DFT results

| crystal | space group | theory | result | experimental value |
|---|---|---|---|---|
| MgY2Ag | P4mm, No. 99 | hybrid DFT (HSE06) | N(E) within ~0.2 eV of EF 0.844 states/eV per atom; mean Fermi velocity ⟨vF⟩ 4.463 10⁵ m/s | - |
| In2Ga4AlAs7 | R3m, No. 160 | PET-OMAD-S (machine-learned potential) | Voigt–Reuss–Hill shear modulus 31.10 GPa; Hill-averaged Young's modulus 79.64 GPa; c11 107.1 GPa; c12 39.52 GPa; c13 32.63 GPa; c33 120.2 GPa | - |
| WTa5Ag2 | P-4m2, No. 115 | hybrid DFT (HSE06) | average volume per atom 17.4 Å³/atom | - |
| TaN | P6_3/mmc, No. 194 | DFT-PBEsol | average volume per atom 10.6 Å³/atom | TaN (P6/mmm): volume 11.31 Å³/atom (diffraction) |